Computed values

formula, space group, system, functional, remark, result, expt.
AgGaSe2, Pmn2_1, -, DFT (PBEsol), -, electronic density of states near the Fermi level (within about 0.4 eV) 0.089 states/eV per atom; energy difference ΔE with respect to the I-42d ordered configuration 75.29 meV/atom, -
InSb4Se7, P-3m1, -, rev-vdW-DF2, -, mean atomic volume 27 Å³ per atom, -
K2CdGeSe4, I-4, -, r2SCAN meta-GGA, -, effective mass of electrons 0.31 mₑ, -
Li4CoN2, Immm, -, DFT (PBEsol), -, electronic density of states near the Fermi level (within about 0.2 eV) 0.381 states/eV per atom; spin polarization around the Fermi energy 54.16 %; G_VRH 28.50 GPa; E_Hill 72.35 GPa; Poisson's ratio from the Hill-averaged bulk and shear moduli 0.269; polycrystalline longitudinal elastic wave velocity vl 6.246 km/s, -
Li3N, P6/mmm, -, PET-OMAD-S (machine-learned potential), -, mean atomic volume 11 Å³ per atom, volume 11.36 Å³/atom (diffraction)
GaB2P3, Imm2, -, DFT (PBEsol), -, ΔEf -0.3 eV per atom, -
InGa3AsP3, Amm2, -, PET-OMat-S (machine-learned potential), -, Debye temperature (elastic) 343.2 K, -
In2Si2S5O, Cm, -, r2SCAN meta-GGA, -, ΔEf -0.9 eV per atom, -
BaAuZn2Ge, I4mm, -, r2SCAN meta-GGA, -, mean atomic volume 22 Å³ per atom, -
CdCu7S5Se3, P3m1, -, SevenNet-0 (machine-learned potential), without LO-TO splitting, highest Γ-point phonon frequency 303 cm-1, -
Ru2NiSn3, Cmmm, -, DFT-LDA, -, electronic density of states near the Fermi level (within about 0.2 eV) 0.573 states/eV per atom, -
CSe2, Pbcn, at 2 GPa, SOGGA11-X, -, calculated energy band gap 4.0 eV, -
CsRbBi3, Fmmm, -, HSE06 hybrid DFT, -, calculated energy band gap 0.0 eV, -
CrS, P63/mmc, -, HSE06 hybrid DFT, not the ground state, magnetic moment per atom 1.7 μB/atom, -
Nb2Pt3S4Se6, P3m1, -, rev-vdW-DF2, -, electronic density of states near the Fermi level (within about 0.4 eV) 0.388 states/eV per atom, -
VCd3, Pm-3m, -1.5% uniaxial strain along [110], PBEsol+SOC, not the ground state, magnetic moment per atom 0.7 μB/atom, -
Cd3Hg3S2Te4, P3m1, -, LAK, doubtful: it includes the strain energy of another functional's geometry, ΔEf -0.3 eV per atom, -
Ru3Ni2GeSi4, Amm2, on the lattice of Co3Ni2GeSi4, r2SCAN meta-GGA, -, electronic density of states near the Fermi level (within about 0.2 eV) 0.209 states/eV per atom, -
Ti2CoMg, F-43m, -, PET-OMat-S (machine-learned potential), -, mean atomic volume 15 Å³ per atom, -
Sn2GeC5, Imm2, -, HSE06 hybrid DFT, -, calculated energy band gap 0.0 eV, -
Y4Al5Zn, Amm2, +1% uniaxial strain along [100], HSE06 hybrid DFT, -, calculated energy band gap 0.0 eV, -
Ga7AlN4P4, P3m1, +3.38% shear strain between [0001] and [11-20], r2SCAN meta-GGA, -, E_strain 3.147 meV/atom; shear stress σs 1.903 GPa, -
ordered Ge0.375Sn0.375Si0.25, Cm, +1.5% biaxial strain in the (001) plane, DFT (PBEsol), -, "E_strain 3.423 meV/atom; average in-plane normal stress (+ tensile, − compressive) 1.440 GPa", -
15R-ZnS, R3m, -, HSE06 hybrid DFT, -, calculated min. direct gap 3.337 eV; hole effective mass mh* harmonically averaged over directions 0.437 mₑ, "ZnS (phase not stated): hole mass 0.57 m_e (weighted average); ZnS (sphalerite, F-43m): band gap 3.8 eV (p-type)"
ordered Ga0.25Al0.75P, Pmm2, -0.75% biaxial strain in the (100) plane, HSE06 hybrid DFT, -, calculated min. direct gap 2.209 eV, -
V2CrMo3Mn6, I4mm, at 3 GPa, DFT (PBEsol), -, electronic density of states near the Fermi level (within about 0.4 eV) 1.073 states/eV per atom, -
Cd3STe2, P1, -, DFT (PBEsol), doubtful: the result may have an error that comes from the set-up or the analysis, mean first-shell distance at the Cd site 2.724 Å, -
CrPt2Cd, P4/mmm, on the lattice of CrPt2Ag, DFT-LDA, -, magnetic moment per atom 0.0 μB/atom, -
Ir6NiRu, Cmmm, "+2.4% biaxial strain in the (001) plane, other dimensions held", r2SCAN meta-GGA, "doubtful: the average over energy may be far from the value at the Fermi level itself, and can even change the other way", electronic density of states near the Fermi level (within about 0.2 eV) 1.152 states/eV per atom, -
SrZnAsH, R-3m, -, DFT (PBEsol), -, hole effective mass mh* harmonically averaged over directions 0.202 mₑ, -
RbPbBi, P6_3mc, +1% biaxial strain in the (11-20) plane, r2SCAN meta-GGA, -, mean atomic volume 43 Å³ per atom, -
Pb4Cd2TeSSe4, C2, -0.8% biaxial strain in the (100) plane, HSE06 hybrid DFT, -, calculated energy band gap 0.7 eV, -